DFT results

## Si2CO6 [C2], under an applied pressure of 8 GPa
SevenNet-l3i5 (machine-learned potential) results
volume: 10 Å³ per atom

## xenotime yttrium orthophosphate
MACE-MPA-0 (machine-learned potential) results
volume: 12 Å³ per atom
measured: volume = 11.87 Å³/atom (diffraction)

## Au2CuGe3 [P-3m1], (0001)-plane biaxial strain: +1.5%
MACE-MPA-0 (machine-learned potential) results
volume: 19 Å³ per atom

## B2 MgAg [Pm-3m]
SCAN results
volume: 18 Å³ per atom
measured: volume = 17.64 Å³/atom (diffraction)

## CSi2 [C2/m]
PET-OMat-S (machine-learned potential) results
volume: 13 Å³ per atom

## Fe6Zn2BN [P4/mmm]
GGA-PBE results
volume: 11 Å³ per atom

## Cd3Ga2O6 [R3m], uniaxially strained by +1.5% along [11-20]
GGA-PBEsol results
volume: 13 Å³ per atom

## rock-salt indium(III) nitride, starting from the Cmcm structure
PET-OMAD-S (machine-learned potential) results
volume: 13 Å³ per atom
measured: InN (P63mc): volume = 15.39 Å³/atom (diffraction)

## MnCoB2 [Pmn21]
MACE-MPA-0 (machine-learned potential) results
volume: 8 Å³ per atom

## cubic strontium titanium oxide [Pm-3m]
DFT-LDA results
volume: 11 Å³ per atom
measured: volume = 11.85 Å³/atom (diffraction)

## BeGeP2 [I-42d], uniaxially strained by -1.5% along [001]
RPBE results
volume: 18 Å³ per atom

## 3C-carborundum [F-43m]
GFN1-xTB (tight binding) results
volume: 11 Å³ per atom
measured: volume = 10.35 Å³/atom (diffraction)

## Cu2InGaO4 [P-3m1]
SevenNet-0 (machine-learned potential) results
volume: 13 Å³ per atom

## hcp palladium
EAM (force field) results
volume: 15 Å³ per atom
measured: Pd (Fm-3m): volume = 14.71 Å³/atom (diffraction)

## Au4AgIn2Sn [Pmm2]
GGA-PBE results
volume: 21 Å³ per atom

## TiMoSi4 [F222]
GGA-PBEsol results
volume: 14 Å³ per atom

## Mo2Ru3 [P-3m1], under an applied pressure of 2.5 GPa
SevenNet-0 (machine-learned potential) results
volume: 15 Å³ per atom

## Pb3ZrTi2O9 [Cmm2], at 5 GPa
PET-OMAD-S (machine-learned potential) results
volume: 13 Å³ per atom

## In2Ga3As5 [Imm2], (001)-plane biaxial strain: -0.8%
GGA-PBE results
volume: 26 Å³ per atom

## Ag3Sb [Pm-3m], under an applied pressure of 15 GPa
GGA-PBEsol results
volume: 17 Å³ per atom
measured: Ag3Sb (Pmm2) at ambient pressure: volume = 18.69 Å³/atom (diffraction)

## TaNb3AsP3 [Pmm2], +1.5% uniaxial strain along [100]
GGA-PBEsol results
volume: 16 Å³ per atom

## Sc4AlN5 [Immm]
WC results
volume: 11 Å³ per atom

## R8 germanium, (11-20)-plane biaxial strain: -0.75%
Tersoff (force field) results
volume: 20 Å³ per atom
measured: unstrained Ge (Fd-3m): volume = 22.63 Å³/atom (298 K, diffraction)

## CaMgTe2Se8 [I-4]
GGA-PBEsol results
volume: 26 Å³ per atom